[PBEsol] U2Pd2Sn in P4/mbm, No. 127: density of states N(E) averaged over approximately E_F ± 0.2 eV = 3.043 states/eV per atom, near-E_F spin polarization = 75.54 %, maximum local spin moment = 1.834 μ_B [experimental value: ordered moment = 2 μB (for U, 10 K, neutron diffraction)]
[r2SCAN] MgZn3S3Te in R3m: conduction-band effective mass = 0.18 m_e
[PBEsol] ordered Hg0.75Zn0.25Se0.5Te0.5 in R3m, No. 160: volume per atom = 30.1 Å3/atom
[WC] CaF2-type platinum dialuminide, +2% [111] uniaxial strain, lateral dimensions fixed: density of states N(E) averaged over approximately E_F ± 0.2 eV = 0.397 states/eV per atom, ⟨v_F⟩ = 9.894 10⁵ m/s
[HSE06] ordered Cd0.375Zn0.625S0.75Te0.25 in P3m1, No. 156, +1.6% equibiaxial strain in (0001): lattice strain perpendicular to the (0001) planes = -1.075 %
[r2SCAN] HfW4Si3C8 in P3m1, +1.5% biaxial strain in the (0001) plane: density of states N(E) averaged over approximately E_F ± 0.4 eV = 0.426 states/eV per atom, ΔE vs. the undeformed cell = 6.721 meV per atom, mean in-plane stress σ_∥ (positive = tensile) = 5.715 GPa
[PBEsol+SOC] Sc2Pd9Ga in P4/mmm, No. 123: density of states N(E) averaged over approximately E_F ± 0.4 eV = 0.677 states/eV per atom
[r2SCAN] Fe2CoPt in P-6m2, No. 187 (remark: doubtful: it includes the strain energy of another functional's geometry): ΔH_f = -0.03 eV atom⁻¹
[r2SCAN] Pb4ZnS4Te in I4/m, No. 87: ΔH_f = -0.56 eV atom⁻¹
[PBEsol] AuScSe2 in P3m1, No. 156 (remark: doubtful): static dielectric constant ε_0 = 30.7
[r2SCAN+D3(BJ)] HfVSn2S8 in P3m1, No. 156, +1% (0001) biaxial strain, out-of-plane dimension fixed: magnetic moment = 0.08 μ_B/atom
[r2SCAN] anti-CdCl2-type yttrium hypocarbide, sheared by +5.4% between the [0001] and [11-20] axes: density of states N(E) averaged over approximately E_F ± 0.2 eV = 0.750 states/eV per atom, ⟨v_F⟩ = 2.258 10⁵ m/s, ΔE vs. the undeformed cell = 3.017 meV per atom, shear stress = 0.739 GPa
[EV93] Ti3S4Te2 in C2/m: density of states N(E) averaged over approximately E_F ± 0.2 eV = 0.276 states/eV per atom
[M06-2X] silicon(IV) chloride (SiCl4) in I-43m, No. 217: theoretical E_g^dir = 10.33 eV, median energy of optical transitions = 15.27 eV
[r2SCAN] Mo2IrO6 in P-3m1, No. 164 (remark: not the ground state): density of states N(E) averaged over approximately E_F ± 0.2 eV = 0.157 states/eV per atom, near-E_F spin polarization = -10.86 %, maximum local spin moment = 1.411 μ_B
[PBEsol] ordered GaAs0.75Sb0.25 in R3m, No. 160, same cell size and shape as In4As3Sb: density of states N(E) averaged over approximately E_F ± 0.2 eV = 0.063 states/eV per atom